First-principles data

We ran DFT-PBEsol on AgNi2Ga (space group P4/mmm) (on the lattice of PdNi2Ga) and found that its magnetic moment is 0.00 μB/atom.
When TiAg3 (space group P63/mmc) (+1% biaxial strain in the (0001) plane) is calculated with hybrid DFT (HSE06), the magnetic moment is 0.52 μB/atom.
When NdTeF (space group Cmme) is calculated with N12, the magnetic moment is 0.00 μB/atom.
When TiCo$_7$ (space group Fm-3m) (in the TiRh$_7$ lattice) is calculated with DFT (r2SCAN) (remark: doubtful), the magnetic moment is 1.38 μB/atom.
We ran PBEsol+SOC on SrGdO4 (space group Cm) (on the lattice of SrLaO4) (remark: doubtful: the cells may be in different spin or electronic states, so their differences needn't come from the stated change) and found that its magnetic moment is 0.99 μB/atom.
We ran WC on Fe$_2$Co$_3$Ge (space group P-3m1) (ε_[0001] = -3%, uniaxial) and found that its magnetic moment is 1.63 μB/atom.
We ran MS-B86bl on Ni7Al (space group I4/mmm) (+1.5% biaxial strain in the (100) plane) and found that its magnetic moment is 0.45 μB/atom.
We ran DFT-PBEsol on PdMn$_7$ (space group Fm-3m) (-3% isotropic strain within the (001) plane) (remark: doubtful: the cells may be in different spin or electronic states, so their differences needn't come from the stated change) and found that its magnetic moment is 0.19 μB/atom.
We ran hybrid DFT (HSE06) on L12 Fe$_3$Ge and found that its magnetic moment is 2.11 μB/atom. In experiments on it, the saturation moment per atom is 1.65 μB (cubic L1_2 (ε1), 0 K).
We ran rVV10 on VWS4 (space group Amm2) and found that its magnetic moment is 0.14 μB/atom.
We ran PBEsol+SOC on MoSTe (space group C2/m) (on the lattice of HfSTe) and found that its magnetic moment is 0.00 μB/atom.
We ran PBEsol+SOC on DyRh2PtB (space group P4/mmm) and found that its magnetic moment is 0.97 μB/atom.
We ran DFT (LDA) on MoNiCuAl (space group F-43m) (on the lattice of TiNiCuAl) and found that its magnetic moment is 0.00 μB/atom.
We ran WC on Mn$_2$CoSn (space group F-43m) (+2% isotropic strain within the (111) plane) (remark: doubtful: the run may have ended in a false, metastable or unconverged electronic or spin state) and found that its magnetic moment is 1.96 μB/atom. As measured, unstrained Mn2CoSn (F-43m) has a saturation moment per atom of 0.745 μB (polycrystal, 5 K, SQUID).
When AlV3O6 (space group R3) is calculated with DFT (r2SCAN) (remark: not the ground state), the magnetic moment is 0.60 μB/atom.
When GdSc$_4$ (space group I4/mmm) is calculated with PBEsol+U, the magnetic moment is 0.00 μB/atom.